At the DFT (PBEsol) level, YPd2BeSi (I4mm) shows a resistivity at 300 K of a square wire 8 nm wide of 35.2 μΩ cm.
According to r2SCAN meta-GGA, AgAuF4 (C2/m) has an electronic permittivity by r2SCAN of 4.16.
In the lab, PbO (P4/nmm) shows a band gap of 1.94 eV (300 K, optical absorption). At the HSE06 hybrid DFT level, PbO (Fm-3m) shows a calculated band gap of 0.00 eV.
In the lab, LaB3O6 (C2/c) shows a density of 4.2 g/cm³ (single crystal, X-ray density, X-ray diffraction). According to r²SCAN+rVV10, alpha-LaB3O6 has a density of 4.26 g/cm³, an energy above competing phases of 13 meV/atom and a cohesive energy of 7.01 eV/atom.
According to a calculation of effective masses (r²SCAN on HSE06's structure, without spin-orbit coupling), Na4LiAlS4 (I222) has a hole mass in the lightest direction of 1.53 mₑ, a hole mass in the heaviest direction of 8.12 mₑ, a holes' distance to the next band at their edge of 0.42 eV, a least vertical distance from the electrons' band to the next, near its edge, in r2SCAN of 0.90 eV, a holes' least distance to the next band, among the states near their edge of 0.01 eV and a distance from the electrons' edge to the other spin's of 0.00 eV.
According to RPBE, the B2 CuBe (110) surface has an adsorption energy of O by RPBE of -1.04 eV.
At the HSE06 hybrid DFT level, RbNa2CuCl4 (Cmcm) shows a calculated least direct gap of 4.18 eV.
At the r²SCAN+rVV10 level, Hg2W2TeSe3 (P3m1) (no spin) shows a density of 10.13 g/cm³ and a cohesive energy of 3.94 eV/atom.